Simulation summary

- titanium diselenide, two-dimensional structure: PW91 (remark: without LO-TO splitting) maximum zone-center phonon frequency (no LO-TO splitting) 284 cm⁻¹
- tetragonal Bi2PbTe4 in I-4m2: DFT-PBE atomic volume 37.1 Å3/atom
- hexagonal LuYO3 in P63/mmc: DFT-PBEsol calculated Eg^dir 3.074 eV
- cubic perovskite potassium lead tribromide: HSE06@PBE calculated VBM–CBM gap 2.23 eV
- monoclinic SnSi3C2Ge2 in Pm, -1.6% biaxial strain in the (010) plane: DFT-r2SCAN atomic volume 16.2 Å3/atom
- tetragonal Ni2BaGe2 in I4/mmm: DFT-PBEsol D(E) averaged from about 0.2 eV below to about 0.2 eV above EF 0.631 states/eV per atom
- antifluorite K2PtCl6 in Fm-3m: DFT-PBE εs 9.7
- Ti3CoPd2Ge3 in Amm2, -1% uniaxial strain along [001]: DFT-PBE atomic volume 15.1 Å3/atom
- BiSnSbTe4, two-dimensional structure, +1% uniaxial strain in its plane, at right angles to a shortest lattice vector: DFT-PBEsol CBM effective mass 0.10 m0
- tetragonal Sn2STe in P4/mmm, on the lattice of Pb2STe: DFT-PBEsol average nearest-neighbor distance 3.104 Å, mean Sn-site bond distance (CN = 6) 3.104 Å
- TaMo in Cmmm: DFT (LDA) D(E) averaged from about 0.2 eV below to about 0.2 eV above EF 0.714 states/eV per atom, average electron speed at the Fermi level 6.574 10⁵ m/s
- rhombohedral Ga3InO6 in R3, -2.4% biaxial strain in the (0001) plane: GW (G₀W₀@PBE) calculated Eg^dir 4.129 eV; vs measured: In0.5Ga1.5O3 (alloy, monoclinic beta-Ga2O3 type (dominant), C2/m): band gap 4.55 eV (film)
- tetragonal NaGe5 in P-421m, -2% uniaxial strain along [110]: r2SCAN+rVV10 D(E) averaged from about 0.4 eV below to about 0.4 eV above EF 0.177 states/eV per atom
- Y2TaNbO8 in P2, at 12 GPa: DFT-r2SCAN calculated Eg^dir 4.321 eV
- Ca4SbBiO in I4mm: DFT-r2SCAN bulk modulus B 47 GPa
- rock-salt CdTe in Fm-3m: MACE-MPA-0 (machine-learned potential) atomic volume 29.0 Å3/atom; vs measured: CdTe (F-43m): volume 34.01 Å³/atom (diffraction)
- ZrPtS2Te2, sheet: DFT (LDA) (remark: doubtful) workfunction 4.75 eV
- MoWS4, two-dimensional structure, +1% biaxial strain in its plane: DFT-PBEsol CBM depth below vacuum 4.20 eV
- TiCu in Amm2, -2% uniaxial strain along [100]: DFT-r2SCAN lattice parameter along the a axis 4.335 Å, length of lattice vector b 2.773 Å, unit cell dimension c 14.20 Å, density 6.503 g/cm³, average nearest-neighbor distance 2.610 Å, minimum first-shell coordination distance d_min of Cu 2.521 Å; vs measured: unstrained TiCu (amorphous): density 6.25 g/cm³
- cubic barium zinc tungstate in Fm-3m, +2.4% uniaxial strain along [110], other dimensions held: PET-MAD-S 1.6+D3(BJ) (machine-learned potential) elastic strain energy 5.361 meV per atom, σ (uniaxial, tension positive) 5.242 GPa
- indium(I) bromide, two-dimensional structure: HSE06@PBE CBM depth below vacuum 2.47 eV
- hexagonal sodium peroxide in P-62m: MACE-MPA-0+D3(BJ) (machine-learned potential) atomic volume 12.7 Å3/atom; vs measured: volume 12.48 Å³/atom (diffraction)
- monoclinic V2TiHfO8 in P2, at 1.5 GPa: DFT-r2SCAN calculated VBM–CBM gap 0.00 eV
- trigonal Ga4Se3S in P3m1, +2% biaxial strain in the (0001) plane, other dimensions held: PBE+D3(BJ) CBM effective mass 0.12 m0
- cubic tungsten trisulfide in Pm-3m, +4.5% biaxial strain in the (001) plane, other dimensions held: SevenNet-0 (machine-learned potential) elastic strain energy 71.30 meV per atom, average in-plane stress (tensile positive) 7.943 GPa
- trigonal PtCu4Co3 in P3m1, +2.4% biaxial strain in the (0001) plane: DFT-PBEsol lattice strain perpendicular to the (0001) planes -1.725 %
- C14 HfFe2 in P63/mmc: RPBE total magnetic moment per atom 1.07 μB/atom; vs measured: HfFe2 (Fd-3m): net moment 1.12 μB/atom (at 4.2 K)
- rhombohedral Al2Mo3Nb3 in R32: DFT-r2SCAN (remark: doubtful: it includes the strain energy of another functional's geometry) E_form -0.26 eV atom⁻¹
- Hf3TiN4 in R-3m: DFT-r2SCAN D(E) averaged from about 0.2 eV below to about 0.2 eV above EF 0.307 states/eV per atom
- CdGeI4, two-dimensional structure: PW91 (remark: doubtful: it includes the strain energy of another functional's geometry) E_form -0.59 eV atom⁻¹
- monoclinic YGa3N4 in Cm: DFT-PBE atomic volume 13.4 Å3/atom
- rhombohedral Cd2SSe in R-3m: DFT-PBEsol D(E) averaged from about 0.2 eV below to about 0.2 eV above EF 0.231 states/eV per atom, average electron speed at the Fermi level 3.275 10⁵ m/s